We ran r2SCAN+rVV10 on Cl6 Cs3 In1 (space group P2_1/c, #14) and found that its volume is 35.6 Å³ per atom. When Ga3 Rb1 S5 (space group P2_1, #4) is calculated with DFT-r2SCAN, the volume is 24.2 Å³ per atom. We ran DFT-r2SCAN on rhombohedral Sb2Se3 (space group R-3m, #166) and found that its volume is 28.3 Å³ per atom. When Sb2Se3 (Pnma) is measured, the volume is 27.09 Å³/atom (diffraction). We ran r2SCAN+U on Na7 Ni3 O10 (space group C2/m, #12) and found that its volume is 10.2 Å³ per atom. We ran DFT-r2SCAN on 2H-AuAlO2 and found that its volume is 11.1 Å³ per atom. We ran DFT-r2SCAN on Ti4H3 (space group P-43m) and found that its volume is 11.2 Å³ per atom. We ran DFT-PBE on SnSe (space group P213) and found that its volume is 33.9 Å³ per atom. As measured, SnSe (Fm-3m) has a volume of 27.27 Å³/atom (diffraction). We ran DFT-PBE on Ba1 Fe4 P12 (space group Im-3, #204) and found that its volume is 14.4 Å³ per atom. When Eu1 Ir2 Si2 (space group I4/mmm, #139) is calculated with DFT-PBE, the volume is 17.2 Å³ per atom. As measured, it has a volume of 16.78 Å³/atom (diffraction). When CsPdH (space group Cmcm) is calculated with DFT-r2SCAN, the volume is 26.6 Å³ per atom. When Cr1 F5 O1 Zr1 (space group P1, #1) is calculated with r2SCAN+U, the volume is 14.7 Å³ per atom. We ran DFT-r2SCAN on NaMoSi2O6 (space group P-1) and found that its volume is 11.0 Å³ per atom. We ran DFT-PBE on B1 H1 Sc1 (space group R-3m, #166) and found that its volume is 9.4 Å³ per atom. We ran r2SCAN+rVV10 on Al2 B2 Na2 O7 (space group P312, #149) and found that its volume is 11.7 Å³ per atom. As measured, Al2 B2 Na2 O7 (P-31c) has a volume of 11.78 Å³/atom (diffraction). We ran DFT-r2SCAN on Sc2Ti2IrB5 (space group Cmcm) and found that its volume is 11.1 Å³ per atom. When Br1 F1 Pb1 (space group Pnma, #62) is calculated with HSEsol, the volume is 22.9 Å³ per atom. In experiments on Br1 F1 Pb1 (P4/nmm), the volume is 22.10 Å³/atom (diffraction). We ran r2SCANh on In1 Na1 O2 (space group R-3m, #166) and found that its volume is 12.3 Å³ per atom. We ran r2SCAN+rVV10 on F4 In2 Mg1 (space group I4/mmm, #139) and found that its volume is 16.0 Å³ per atom. When K2MgGeO4 (space group I-4) is calculated with r2SCAN+U, the volume is 15.4 Å³ per atom. When Mg2ScNbO6 (space group R3) is calculated with r2SCANh, the volume is 10.9 Å³ per atom. When B5 Ca2 Pt9 (space group P3m1, #156) is calculated with DFT-r2SCAN, the volume is 15.2 Å³ per atom. We ran r2SCAN+U on Ba5Cr5O14 (space group P-3m1) and found that its volume is 14.2 Å³ per atom. When Ba1 N2 Re1 (space group P4/mmm, #123) is calculated with DFT-r2SCAN, the volume is 16.9 Å³ per atom. We ran r2SCAN+D4 on 1T-PtS2 and found that its volume is 18.9 Å³ per atom. As measured, PtS2 (P-3m1) has a volume of 18.26 Å³/atom (diffraction).